DFT results

- In5GaAs2P4 (P1), -3% uniaxial strain along [010]: GGA-PBEsol lattice constant a 6.831 Å, lattice constant b 6.959 Å, lattice constant c 7.188 Å, density 5.092 g/cm³, mean distance to the nearest neighbour 2.467 Å, shortest distance from P to its first shell of neighbours 2.348 Å
- In5GaN6 (P3m1): GGA-PBE lattice constant a 3.524 Å, lattice constant c 17.16 Å, density 6.548 g/cm³, mean distance to the nearest neighbour 2.126 Å
- AlInO₃ (R3c), (0001) plane strained biaxially by -1%: GGA-PBE lattice constant a 5.147 Å, lattice constant c 13.61 Å, density 6.057 g/cm³, mean distance to the nearest neighbour 1.940 Å, shortest distance from In to its first shell of neighbours 2.116 Å, longest distance from In to its first shell of neighbours 2.292 Å
- Pb₂Nb₃Ta₃ (R32), (0001) plane strained biaxially by +1.2%: GGA-PBE lattice constant a 7.781 Å, lattice constant c 8.947 Å, density 13.13 g/cm³, mean distance to the nearest neighbour 2.778 Å, shortest distance from Pb to its first shell of neighbours 3.008 Å, longest distance from Pb to its first shell of neighbours 3.028 Å
- ZnCdO₂ (P3m1), (0001) plane strained biaxially by -2%: GGA-PBEsol lattice constant a 3.312 Å, lattice constant c 5.743 Å, density 6.384 g/cm³, mean distance to the nearest neighbour 2.008 Å, shortest distance from Cd to its first shell of neighbours 2.159 Å, longest distance from Cd to its first shell of neighbours 2.183 Å
- HfOs (Pm-3m): GGA-PBEsol lattice constant a 3.221 Å, density 18.33 g/cm³, mean distance to the nearest neighbour 2.789 Å; vs measured: a = 3.239 Å (diffraction)
- HgCdTe₂ (R3m): GGA-PBEsol lattice constant a 4.612 Å, lattice constant c 45.07 Å, density 6.820 g/cm³, mean distance to the nearest neighbour 2.820 Å
- In₃AlN₂As₂ (Pm): GGA-PBEsol lattice constant a 5.170 Å, lattice constant b 3.654 Å, lattice constant c 8.004 Å, density 6.034 g/cm³, mean distance to the nearest neighbour 2.185 Å, β of the conventional cell 91.26 °
- Co₂ThGe₂ (P4/nmm), spin-restricted: GGA-PBEsol lattice constant a 4.076 Å, lattice constant c 9.601 Å, density 10.31 g/cm³, mean distance to the nearest neighbour 2.512 Å
- A-type yttrium(III) oxide (P3̄m1), under an applied pressure of 5 GPa: GGA-PBE lattice constant a 3.642 Å, lattice constant c 5.786 Å, density 5.642 g/cm³, mean distance to the nearest neighbour 2.260 Å, shortest distance from Y to its first shell of neighbours 2.188 Å, longest distance from Y to its first shell of neighbours 2.546 Å; vs measured: Y2O3 (Ia-3) at ambient pressure: density 5.01 g/cm³ (298 K)
- Zn₇MgO₈ (Pm), (010) plane strained biaxially by +0.8%: GGA-PBE lattice constant a 7.828 Å, lattice constant b 3.266 Å, lattice constant c 7.828 Å, density 5.075 g/cm³, mean distance to the nearest neighbour 2.003 Å, shortest distance from O to its first shell of neighbours 1.983 Å
- wurtzite GaAs (P63mc): r²SCAN lattice constant a 3.994 Å, lattice constant c 6.589 Å, density 5.277 g/cm³, mean distance to the nearest neighbour 2.451 Å, shortest distance from As to its first shell of neighbours 2.451 Å, longest distance from As to its first shell of neighbours 2.463 Å; vs measured: a = 3.989, c = 6.564 Å (powder); GaAs (F-43m): density 5.32 g/cm³ (semi-insulating)
- RbTaO3 (Amm2): GGA-PBE lattice constant a 4.047 Å, lattice constant b 5.814 Å, lattice constant c 5.831 Å, density 7.611 g/cm³, mean distance to the nearest neighbour 2.126 Å, shortest distance from Ta to another atom 1.920 Å
- In₂TeS (Fmmm): r²SCAN lattice constant a 6.985 Å, lattice constant b 11.75 Å, lattice constant c 11.77 Å, density 5.355 g/cm³, mean distance to the nearest neighbour 2.829 Å, shortest distance from S to its first shell of neighbours 2.504 Å
- monoclinic silver(I) carbonate, -0.8% strain applied along the [010] axis: r²SCAN lattice constant a 3.175 Å, lattice constant b 9.581 Å, lattice constant c 4.934 Å, density 6.113 g/cm³, mean distance to the nearest neighbour 1.598 Å, shortest distance from O to its first shell of neighbours 1.287 Å; vs measured: Ag2CO3 (P21/m): a = 4.852, b = 9.549, c = 3.254 Å (295 K, synchrotron X-ray powder diffraction, on the paper's own axes); unstrained Ag2CO3 (monoclinic, P21/m): density 6.077 g/cm³ (293 K)
- CoFeB₂ (P2₁/m): GGA-PBEsol lattice constant a 3.899 Å, lattice constant b 3.034 Å, lattice constant c 5.511 Å, density 7.415 g/cm³, mean distance to the nearest neighbour 1.969 Å, β of the conventional cell 110.4 °